Simulation summary

* S1 Se1 Ti1 (space group P-3m1, #164), 2D slab, number of layers: 4: LDA work function 6.2 eV
* vanadium diselenide (VSe2), arsenic replacing selenium (As_Se) in a sheet, with 4.17% arsenic: GGA-PBEsol (remark: doubtful) work function 5.1 eV
* In1 N2 Sc1(11-20) surface (space group R-3m, #166), 8.2 Å thick: r²SCAN work function 4.3 eV
* C2 Cu1 N2 S2, 2D slab: RPBE work function 5.4 eV
* C2 Ta1 V1(110) surface (space group P4/mmm, #123), 8.7 Å thick: GGA-PBE work function 3.8 eV
* Ga1 In1 S2, neutral gallium vacancy (VGa) in a sheet, supercell size: 36 atoms: PBE+D3 (remark: doubtful) work function 6.0 eV
* Al5 Cu3 Ru2(100) surface (space group C2/m, #12), 6.1 Å thick: r²SCAN work function 4.6 eV
* hcp lanthanum(0001) surface (space group P6_3/mmc, #194), 6.0 Å thick: LDA work function 3.6 eV; vs expt.: La (α, hexagonal, P63/mmc): work function = 3.5 eV
* rock-salt TaC (space group Fm-3m), (110) surface, 11.1 Å film: GGA-PBEsol work function 4.2 eV; vs expt.: TaC (Fm-3m): work function = 4.38 eV
* Pt2Se3Te (space group P3m1), sheet, 1 layer: LDA (remark: doubtful) work function 4.9 eV
* hexagonal hafnium diboride(11-20) surface, 10.9 Å thick: optB88-vdW work function 4.7 eV; vs expt.: HfB2 (P6/mmm): work function = 3.6 eV (298 K)
* tantalum diarsenide (TaAs2) (space group C2/m, #12), (100) facet, 4.1 Å thick: GGA-PBE work function 5.1 eV
* Ga2AlNAs2 (space group I-4m2), (100) surface, 5.7 Å film: GGA-PBE work function 4.7 eV
* Hf3SnSe8 (space group P-3m1), sheet, 2 layers: LDA work function 5.9 eV
* Pt1 Sn4(001) surface (space group Ccce, #68), 6.4 Å thick: GGA-PBEsol work function 4.3 eV; vs expt.: Pt1 Sn4 (orthorhombic Pt1 Sn4, Ccce): work function = 4.7 eV (film, (010) face, photoemission secondary electron cut-off)
* Co (space group Fm-3m), (111) surface, 12.2 Å film: revPBE work function 4.9 eV; vs expt.: Co (fcc, Fm-3m): work function = 5 eV
* Al3 Ga1 P1 Sb3(010) surface (space group Cm, #8), 6.3 Å thick: GGA-PBEsol (remark: doubtful) work function 5.0 eV
* Li1 Na1 O4(110) surface (space group P2/m, #10), 5.1 Å thick: PBE+D3(BJ) work function 4.8 eV
* CsZrBr3 (space group P63/mmc), (10-10) surface, 6.9 Å film: GGA-PBEsol work function 2.6 eV
* pyrite-type magnesium ditelluride(111) surface (space group Pa-3, #205), 8.2 Å thick: GGA-PBE work function 4.8 eV
* Ag2 In3(0001) surface (space group P-3m1, #164), 11.7 Å thick: r2SCAN+D4 work function 4.3 eV
* rock-salt scandium nitride(001) surface, 20.3 Å thick: GGA-PBE work function 3.6 eV
* Mn1 Ni1 Se1 Te1(11-20) surface (space group P3m1, #156), 7.8 Å thick: GGA-PBE (remark: doubtful) work function 4.8 eV
* Se1 Sn1 Te1, arsenic replacing selenium (AsSe) in a sheet, with 25% arsenic: PW91 (remark: doubtful) work function 5.0 eV